DFT-LDA predicts that Mg$_{2}$TaCu$_{3}$P$_{4}$ (P-42m) has an energy of formation of -0.37 eV/atom.

In the lab, Mg2Hg (phase not stated) shows a formation enthalpy of -79.9 kJ/mol, or -0.276 eV/atom (298 K, Knudsen effusion mass spectrometry). r²SCAN gives Mg$_{2}$Hg (P-62m) an energy of formation of -0.23 eV/atom.

r²SCAN gives LuNiGa$_{5}$ (P4/mmm) an energy of formation of -0.46 eV/atom.

r²SCAN gives Y$_{4}$Pb$_{2}$SnSi (Amm2) an energy of formation of -0.72 eV/atom.

r²SCAN gives MoTcRh$_{2}$ (I-4m2) an energy of formation of -0.09 eV/atom.

In experiments on PdSn2 (I41/acd), the formation enthalpy is -0.518 eV per atom (at 300 K, by direct drop calorimetry). r²SCAN predicts that PdSn$_{2}$ (Cmce) has an energy of formation of -0.33 eV/atom.

r²SCAN+rVV10 gives Ba$_{2}$CdSi$_{2}$ (Immm) an energy of formation of -0.32 eV/atom.

r²SCAN+rVV10 predicts that HgInGaS$_{4}$ (I-4) has an energy of formation of -0.63 eV/atom.

r²SCAN predicts that NaCoBeH$_{6}$ (P3m1) has an energy of formation of -0.20 eV/atom.

r²SCAN+rVV10 predicts that NaIrS$_{2}$ (Fd-3m) has an energy of formation of -0.84 eV/atom.

r²SCAN gives Os$_{2}$Rh (Cmcm) an energy of formation of 0.01 eV/atom.

When TiH2 (Fm-3m) is measured, the formation enthalpy is -144.4 kJ/mol (powder, experimental value quoted from a compilation). GGA-PBE gives titanium hydride (P6$_{3}$mc) an energy of formation of -0.40 eV/atom.

r²SCAN predicts that KLaHf2O6 (R3) has an energy of formation of -3.52 eV/atom.

r²SCAN+rVV10 gives Ge$_{2}$S$_{3}$ (Cmcm) an energy of formation of -0.33 eV/atom.

r²SCAN predicts that ZrRhCu$_{2}$ (I4/mmm) has an energy of formation of -0.45 eV/atom.

r²SCAN+rVV10 predicts that TlYO (P4/nmm) has an energy of formation of -2.31 eV/atom.

r²SCAN+rVV10 predicts that La$_{5}$Ge$_{3}$N (P6$_{3}$/mcm) has an energy of formation of -1.09 eV/atom.

r²SCAN+rVV10 predicts that PdSeBr (P42/mmc) has an energy of formation of -0.40 eV/atom.

GGA-PBEsol gives CaYbRhH$_{6}$ (F-43m) an energy of formation of -0.62 eV/atom.

r²SCAN gives YbPdPb (P-62m) an energy of formation of -0.74 eV/atom.

r²SCAN gives Li$_{3}$Tl$_{2}$ (I4/mmm) an energy of formation of -0.26 eV/atom.

r²SCAN+rVV10 gives Mg$_{2}$Ga$_{2}$Se$_{2}$S$_{3}$ (P-3m1) an energy of formation of -1.18 eV/atom.

rev-vdW-DF2 predicts that Hg$_{2}$BeI$_{2}$Br$_{4}$ (C222) has an energy of formation of -0.55 eV/atom.

r²SCAN predicts that Mn4FeNi (P4/mmm) has an energy of formation of -0.08 eV/atom.

r²SCAN+rVV10 gives ScSiTe (P-6m2) an energy of formation of -0.74 eV/atom.

r²SCAN predicts that Sr$_{2}$GaHf$_{2}$N$_{5}$ (P3m1) has an energy of formation of -1.36 eV/atom.

r²SCAN+rVV10 gives LuSe3 (Cmcm) an energy of formation of -1.17 eV/atom.

r²SCAN gives Hg$_{2}$MoO$_{4}$·H$_{2}$O (P1) an energy of formation of -1.22 eV/atom.

HSE gives ZnInGaS4 (I-4) an energy of formation of -0.82 eV/atom.

r²SCAN+rVV10 gives HgSiSe$_{3}$ (C222$_{1}$) an energy of formation of -0.39 eV/atom.

r²SCAN gives Tl$_{2}$TiO$_{3}$ (Cmcm) an energy of formation of -2.07 eV/atom.

GGA-PBEsol gives Pd2PtH2 (R3m) an energy of formation of -0.11 eV/atom.